Computed values

We ran PBE on MgZnO2 (P3m1) and found that its lattice constant a is 3.300 Å and its lattice constant c is 5.208 Å.

We ran PBE on a neutral missing Te atom (V$_\text{Te}$) in a sheet of B$_{2}$S$_{2}$Te (35-atom supercell) (remark: doubtful) and found that its work function is 3.65 eV.

When trigonal Fe$_{2}$VN$_{3}$(11$\bar{2}$0) (P3m1, No. 156) (6.0 Å slab) is calculated with PBEsol, the work function is 4.85 eV.

When hexagonal SrCaMg$_{4}$(10$\bar{1}$0) (P6$_{3}$mc, No. 186) (11.0 Å slab) is calculated with r2SCAN, the theoretical band gap is 0.00 eV.

We ran PBEsol on a B substitutional on C (B$_\text{C}$) (site 1 of 2) in ε-W$_{2}$C (1 in every 9 substituted) and found that its density of states within about 0.4 eV of the Fermi level is 0.537 states/eV per atom.

We ran PET-OMat-S (machine-learned potential) on rhombohedral CdFeCoSb$_{2}$P$_{6}$O$_{24}$ (R3, No. 146) and found that its shear modulus (Hill average) is 44.31 GPa, its Young's modulus (Hill average) is 109.5 GPa, its highest zone-centre vibration of the computed cell is 1176 cm⁻¹, its energy of mixing from CdFe2Sb2P6O24 and CdCo2Sb2P6O24 in the R-3 structure is -0.539 meV/atom, its Poisson's ratio (Hill average) is 0.236 and its longitudinal speed of sound in a polycrystal is 5.830 km/s.

When delta-WC is calculated with PBEsol, the density of states within about 0.4 eV of the Fermi level is 0.157 states/eV per atom.

We ran r2SCAN on a Na substitutional on K (Na$_\text{K}$) in tetragonal KAu$_{4}$Sn$_{2}$ (I4/mcm, No. 140) (1 in every 4 substituted) and found that its lattice constant a is 8.921 Å, its lattice constant c is 8.272 Å, its mean distance from the doped site to its 8 nearest neighbours is 3.351 Å and its change in volume per atom is -1.255 %.

When the (010) surface of InTe (C2/m) (8.9 Å film) is calculated with SevenNet-0 (machine-learned potential), the surface energy is -0.03 J/m2.

When brookite TiO$_{2}$(010) (Pbca, No. 61) (13.9 Å slab) is calculated with LDA, the ionization energy is 8.05 eV. When TiO2 (anatase, I41/amd) is measured, the ionisation energy is 7.3 eV (valence band maximum relative to vacuum).

We ran rVV10 on a neutral missing Ga atom (V$_\text{Ga}$) (site 3 of 3) in triclinic TlGa$_{3}$Ge$_{4}$Te$_{4}$ (P1, No. 1) (24-atom supercell) and found that its mean outward shift of the defect site's first shell of neighbours is -0.279 Å and its largest shift of a host atom is 1.293 Å.

When the (001) surface of CoTa2O6 (P42/mnm) (4.5 Å film) is calculated with r2SCAN, the ionization energy is 8.06 eV.

We ran optB88-vdW on tetragonal NbRh(110) (P4/mmm, No. 123) (6.0 Å slab) and found that its work function is 4.64 eV.

When Bi2Sb2Se3TeS2 (Cm) is calculated with PBE+D3(BJ), the density is 6.615 g/cm³, the mean distance to the nearest neighbour is 2.794 Å, the lattice constant a is 19.18 Å, the lattice constant b is 4.086 Å, the lattice constant c is 7.057 Å and the β of the conventional cell is 98.35 °.

We ran r2SCAN on orthorhombic HfTiV$_{2}$O$_{8}$ (Immm, No. 71) and found that its largest spin moment on one atom is 1.029 μB.

When a B substitutional on Be (B$_\text{Be}$) in hexagonal NaBeAs (P6$_{3}$/mmc, No. 194) (1 in every 8 substituted) is calculated with MS2, the net spin moment of the cell is 0.979 μB and the largest spin moment on one atom is 0.242 μB.

We ran PBE+D3(BJ) on orthorhombic Li$_{2}$Mg(100) (Cmcm, No. 63) (7.3 Å slab) and found that its work function is 3.58 eV.

We ran LDA (VWN) on trigonal Au$_{2}$Cu (P$\bar{3}$m1, No. 164) and found that its density of states within about 0.2 eV of the Fermi level is 0.281 states/eV per atom and its mean Fermi velocity is 11.49 10⁵ m/s.

We ran r²SCAN+rVV10 on VFeBi (F-43m) and found that its volume is 16.9 Å³/atom.

We ran PBEsol on hexagonal CoAg(11$\bar{2}$0) (P$\bar{6}$m2, No. 187) (8.0 Å slab) and found that its surface energy is 1.18 J/m2.

We ran HSE03 on a N substitutional on O (N$_\text{O}$) (4-fold site) in rhombohedral CdSnO$_{3}$ (R32, No. 155) (16.7% N substitution) and found that its theoretical widest gap near the Fermi level is 0.731 eV, its theoretical gap between filled and empty levels is 0.731 eV, its net spin moment of the cell is 1 μB and its largest spin moment on one atom is 0.541 μB. Experiment gives undoped CdSnO3 (Pnma) an optical gap of 3.0 eV (at an unstated temperature).

We ran PBE on spinel CdAl$_{2}$S$_{4}$ and found that its formation energy is -0.97 eV/atom.

We ran LDA on C49-TiSi$_{2}$(001) (8.9 Å slab) (remark: doubtful: it includes the strain energy of another functional's geometry) and found that its surface energy is 1.95 J/m2.

We ran PBE+D3(BJ) on a sheet of PbF4 (I4/mmm) (1 layer) and found that its cleavage energy is 0.26 J/m2.

When a sheet of Bi4Sb4Se3STe8 is calculated with SevenNet-0+D3(BJ) (machine-learned potential), the formation energy is -0.16 eV/atom.

When a Cd substitutional on Ga (Cd$_\text{Ga}$) (site 1 of 2) in monoclinic Ga$_{2}$Al$_{3}$As$_{4}$Sb (Cm, No. 8) (1 in every 6 substituted) is calculated with MACE-MPA-0 (machine-learned potential), the substitution energy is 0.59 eV.

When orthorhombic BaCa$_{2}$F$_{6}$(010) (Immm, No. 71) (5.8 Å slab) is calculated with PBE, the mean distance to the nearest neighbour is 2.382 Å, the distance between the film's outermost nuclei is 4.944 Å and the shortest distance between two atoms is 2.217 Å.

When an Au substitutional on Co (Au$_\text{Co}$) (4-fold site) in cubic Ti$_{4}$Co$_{7}$Ge$_{6}$ (Im$\bar{3}$m, No. 229) (7.14% Au substitution) is calculated with LDA (remark: doubtful), the density of states within about 0.4 eV of the Fermi level is 0.737 states/eV per atom.

When the (010) surface of Si2CGe (Cm) (3.4 Å film) is calculated with PBE, the ionization energy is 4.85 eV.

When monoclinic Tl$_{3}$AsSe$_{2}$S(010) (Cm, No. 8) (4.8 Å slab) is calculated with SevenNet-l3i5 (machine-learned potential), the surface energy is 0.10 J/m2.

We ran PET-MAD-S 1.6 (machine-learned potential) on the (001) facet of lautite (CuAsS) (10.7 Å slab) and found that its surface energy is 1.10 J/m2.

When LiNbO3-type LiTaO$_{3}$(11$\bar{2}$0) (5.1 Å slab) is calculated with PBEsol, the mean distance to the nearest neighbour is 1.867 Å, the distance between the film's outermost nuclei is 4.785 Å and the shortest distance between two atoms is 1.810 Å.